Calculated properties

## trigonal La₃YLu₂O₉ (lanthanum yttrium lutetium oxide) (P3m1)
PBEsol results
calculated band gap: 3.66 eV

## SO3 (P-421c), at 1 GPa
r²SCAN+D3(BJ) results
volume: 12.4 Å³/atom
expt.: SO3 (Pna21) at ambient pressure: volume = 14.34 Å³/atom (diffraction)

## tetragonal Ta₅Mn₄Fe intermetallic (P4/mmm)
HSE06 results
net magnetic moment: 0.11 μB/atom

## orthorhombic Lu₂S₃ (lutetium sesquisulfide) (Fddd)
mBEEF results
median energy of the optical transitions: 6.616 eV

## Ca4AgO5 (I4/m)
r²SCAN+D3(BJ) results
remark: doubtful: it includes the strain energy of another functional's geometry
formation energy: -2.68 eV/atom

## Y3PbC (Pm-3m), +0.8% biaxial strain in the (110) plane
r²SCAN results
volume: 23.9 Å³/atom

## tetragonal C₂HgN₂ (I4̄2d), +4.5% shear strain between [110] and [001]
optB88-vdW results
mean electron effective mass: 1.36 m_e

## Ga4Se3S (Cm)
PBEsol+D3(BJ) results
hole mass (harmonic mean over directions): 0.293 m_e

## HfTi3MoTe10 (P3m1)
r²SCAN+rVV10 results
density of states within about 0.4 eV of the Fermi level: 0.491 states/eV per atom

## güggenite (MgCu₂O₃)
LAK results
calculated band gap: 0.00 eV
expt.: band gap = 1.0 eV

## tetragonal Sc₃TiPd₄ intermetallic (I4/mmm), +2% biaxial strain in the (001) plane
PET-MAD-S 1.6 (machine-learned potential) results
energy relative to the unstrained cell: 5.171 meV/atom
mean in-plane stress, positive in tension: 2.414 GPa

## monoclinic Ca₂WSeO₈ (P2/c)
HSE06+BSE results
binding energy of the lowest direct exciton: 1.490 eV
energy of the lowest bright exciton: 4.894 eV
refractive index at 589 nm with excitons: 1.939

## monoclinic RbVP₂O₈ (C2/m)
HSE06 results
calculated band gap: 2.34 eV

## Mo5Ru3Ni2 (Cm), at 2.5 GPa
HSE06 results
density of states within about 0.2 eV of the Fermi level: 0.642 states/eV per atom

## cubic Ag₃PO₄ (trisilver phosphate) (P4̄3n)
PBE0 results
calculated smallest direct gap: 2.651 eV
median energy of the optical transitions: 10.99 eV

## orthorhombic AlGaS₂Te (Pmm2), +3% shear strain between [100] and [001]
HSE06 results
calculated band gap: 3.19 eV

## rhombohedral Ru₃NiGa₄ intermetallic (R3̄m)
SevenNet-l3i5 (machine-learned potential) results
remark: without LO-TO splitting
highest zone-center phonon frequency: 215 cm-1

## monoclinic CoPS₃ (cobalt thiophosphate) (C2/m)
rev-vdW-DF2 results
volume: 17.3 Å³/atom

## trigonal ordered CaAuAs₀.₅Sb₀.₅ (P3m1)
PBEsol results
density of states within about 0.2 eV of the Fermi level: 0.064 states/eV per atom

## tetragonal rutile vanadium(IV) oxide, -2.25% uniaxial strain along [110]
HSE12 results
net magnetic moment: 0.33 μB/atom

## hexagonal dirubidium hexafluoromanganate, spins alternating (0001) planes
r²SCANh results
net magnetic moment: 0.00 μB/atom

## rhombohedral Al₇P₄Sb₃ (R3m)
TPSS results
remark: doubtful: the gap is so narrow that the bands may be inverted
mean electron effective mass: 0.36 m_e

## hexagonal AmI₃ (americium(III) iodide) (P6₃/m)
PBEsol+SOC results
remark: doubtful
calculated band gap: 0.00 eV

## tetragonal Cs₂MnF₄ (cesium tetrafluoromanganate(II)) (I4/mmm)
LDA+U results
largest spin moment on one atom: 4.665 μB